Calculated properties

At the r2SCAN level, Cs3InF6 (No. 139) shows a calculated density of 4.448 g cm⁻³, an average nearest-neighbor distance of 2.329 Å, a length of lattice vector a of 6.781 Å, a lattice parameter c of 10.19 Å and a ⟨d⟩ from the In site to its 6 NNs of 2.092 Å. At the r2SCAN level, Hf3NbN (Pm-3m) shows a calculated density of 12.22 g cm⁻³, an average nearest-neighbor distance of 2.402 Å, a length of lattice vector a of 4.436 Å and a ⟨d⟩ from the Nb site to its 12 NNs of 3.137 Å. At the rVV10 level, HfReSe3Te (No. 156) shows a calculated density of 8.087 g cm⁻³, an average nearest-neighbor distance of 2.662 Å, a length of lattice vector a of 3.738 Å, a lattice parameter c of 12.38 Å and a ⟨d⟩ from the Re site to its 6 NNs of 2.664 Å. At the r2SCAN+rVV10 level, ZrV2Se4Te2 (P3m1) shows a calculated density of 5.889 g cm⁻³, an average nearest-neighbor distance of 2.617 Å, a length of lattice vector a of 3.634 Å, a lattice parameter c of 18.84 Å and a ⟨d⟩ from the V site to its 6 NNs of 2.586 Å. At the r2SCAN level, La2TiZnTa2O2 (No. 115) shows a calculated density of 7.645 g cm⁻³, an average nearest-neighbor distance of 2.526 Å, a length of lattice vector a of 3.836 Å, a lattice parameter c of 11.58 Å and a ⟨d⟩ from the Ta site to its 4 NNs of 2.726 Å. According to rev-vdW-DF2, EuBr3 (No. 63) has a calculated density of 5.564 g cm⁻³, an average nearest-neighbor distance of 2.961 Å, a length of lattice vector a of 4.086 Å, a cell parameter along the b axis of 12.59 Å, a lattice parameter c of 9.092 Å and a ⟨d⟩ from the Eu site to its 8 NNs of 3.018 Å. In the lab, it shows a density of 5.4 g/cm³ (orthorhombic) and a = 4.012 Å (Guinier powder X-ray diffraction, on the paper's own axes). According to r2SCAN, VBO3 (No. 148) (remark: not the ground state) has a calculated density of 4.053 g cm⁻³, an average nearest-neighbor distance of 1.510 Å, a length of lattice vector a of 4.630 Å, a lattice parameter c of 14.53 Å and a ⟨d⟩ from the V site to its 6 NNs of 2.031 Å. According to r2SCAN, AuZn (P21/m) has a calculated density of 13.89 g cm⁻³, an average nearest-neighbor distance of 2.693 Å, a length of lattice vector a of 5.018 Å, a cell parameter along the b axis of 4.515 Å, a lattice parameter c of 5.535 Å and a conventional-cell β of 90.01 degrees. According to r2SCAN, TiNi2In (P4/mmm) has a calculated density of 8.123 g cm⁻³, an average nearest-neighbor distance of 2.592 Å, a length of lattice vector a of 3.073 Å, a lattice parameter c of 6.061 Å and a ⟨d⟩ from the In site to its 14 NNs of 2.902 Å. At the HSE06 level, Li2HgGeS3Se (No. 1) (ordered, space group P1, 67% unlike pairs) shows a calculated density of 4.286 g cm⁻³ and an average nearest-neighbor distance of 2.333 Å. According to r2SCAN, Au5NiP (No. 123) has a calculated density of 15.04 g cm⁻³, an average nearest-neighbor distance of 2.670 Å, a length of lattice vector a of 4.071 Å, a lattice parameter c of 7.161 Å and a ⟨d⟩ from the P site to its 8 NNs of 2.613 Å. According to r2SCAN, Hf3AuN (Pm-3m) (-1% biaxial strain in the (110) plane) has a calculated density of 14.86 g cm⁻³, an average nearest-neighbor distance of 2.359 Å, a distance from nitrogen to the closest atom in its first coordination shell of 2.171 Å, a maximum distance from N to its first-shell neighbors of 2.192 Å and an out-of-plane strain normal to (110) of 0.898 %. According to HSE06, InAl4AsPSb3 (No. 1) (ordered, space group P1, 80% unlike pairs) has a calculated density of 4.289 g cm⁻³, an average nearest-neighbor distance of 2.528 Å, a length of lattice vector a of 7.308 Å, a cell parameter along the b axis of 8.477 Å and a lattice parameter c of 9.497 Å. At the r2SCAN level, Pb6SnO8 (No. 225) shows a calculated density of 9.115 g cm⁻³, an average nearest-neighbor distance of 2.359 Å, a length of lattice vector a of 10.28 Å and a ⟨d⟩ from the Pb site to its 6 NNs of 2.596 Å. According to r2SCAN, CoNi (Pm-3m) has a calculated density of 8.902 g cm⁻³, an average nearest-neighbor distance of 2.424 Å, a length of lattice vector a of 2.800 Å and a shortest Ni nearest-neighbor distance of 2.424 Å. At the r2SCAN+rVV10 level, W2Ti2S5Se3 (No. 156) shows a calculated density of 6.043 g cm⁻³, an average nearest-neighbor distance of 2.458 Å, a length of lattice vector a of 3.360 Å, a lattice parameter c of 24.19 Å and a ⟨d⟩ from the Ti site to its 6 NNs of 2.437 Å.